Simulation summary

Calculations on Sn3HgPb2S6 in P-31m with r2SCAN+rVV10 yield a volume of 24 Å³ per atom.

With vdW-DF3-opt1, we obtain for ZnCuO2 in P4/mmm a volume of 9 Å³ per atom.

With DFT-PBEsol, we obtain for ScZrGe$_{2}$As$_{2}$ in P4mm, no. 99 a volume of 19 Å³ per atom.

Calculations on LaRuBN in P4/nmm, no. 129 with r2SCAN+rVV10 yield a volume of 14 Å³ per atom.

Experimentally, Sc3In (P63/mmc) has a volume of 23.13 Å³/atom (diffraction). With hybrid DFT (HSE06), we obtain for hexagonal Sc$_{3}$In a volume of 23 Å³ per atom.

With Stillinger-Weber (force field), we obtain for ordered Cd$_{0.5}$Hg$_{0.5}$S$_{0.25}$Se$_{0.75}$ in P3m1, no. 156 a volume of 27 Å³ per atom.

With r2SCAN+D4, we obtain for ordered Ga$_{0.2}$Al$_{0.8}$As in Imm2, no. 44 a volume of 23 Å³ per atom.

With DFT (LDA), we obtain for Ca$_{2}$CdO$_{3}$ (calcium cadmium oxide) in P$\bar{3}$m1, no. 164 a volume of 13 Å³ per atom.

With DFT-PBEsol, we obtain for Ba$_{2}$Ag$_{2}$S$_{2}$Se in C2/m, no. 12 (biaxially strained by +1.5% in the (001) plane) a volume of 28 Å³ per atom.

With hybrid DFT (HSE06), we obtain for Mg$_{4}$NbO$_{5}$ (magnesium niobium oxide) in I4/m, no. 87 a volume of 10 Å³ per atom.

With HSEsol, we obtain for the Ba-Cd-In compound Ba$_{2}$Cd$_{2}$In in Immm, no. 71 a volume of 34 Å³ per atom.

With DFT-PBEsol, we obtain for V2ZnN in P63/mmc a volume of 11 Å³ per atom.